Simulation summary

formula  space group  case  experiment  theory  volume [Å³/atom]
In$_{2}$Al$_{2}$N$_{3}$Sb  Pm, #6  biaxial ε$_{∥}$ = -1.5%, (100) plane  -  r2SCAN meta-GGA  16.3
FrCs3Cl4  Cmmm  -  -  PET-MAD-S 1.6 (machine-learned potential)  43.4
HgBi$_{2}$F$_{8}$  C2/m, #12  -  -  SevenNet-l3i5 (machine-learned potential)  16.5
tin dioxide  P3$_{2}$21, #154  -  SnO2 (P42/mnm): volume = 11.91 Å³/atom (diffraction)  LDA+U  14.4
TaNb$_{2}$Mo$_{2}$Rh  I4mm, #107  -  -  BEEF-vdW  16.7
TiGaSi  Cmcm  -  -  HSE06 hybrid DFT  14.9
TaCuGa$_{2}$  P4/mmm, #123  -  -  r2SCAN meta-GGA  14.6
HfSe  P6$_{3}$/mmc, #194  -  -  DFT (PBEsol)  18.7
YNiAl$_{5}$  P4/mmm, #123  -  -  BLYP  18.2
Ru$_{4}$NiPt$_{3}$P$_{4}$  P$\bar{4}$3m, #215  -  -  r2SCAN meta-GGA  14.0
RbMg$_{4}$As$_{3}$  P4/mmm, #123  -  -  DFT (PBEsol)  25.7
Ruddlesden-Popper K$_{3}$Zn$_{2}$F$_{7}$  -  -  volume = 14.54 Å³/atom (diffraction)  optB88-vdW  14.9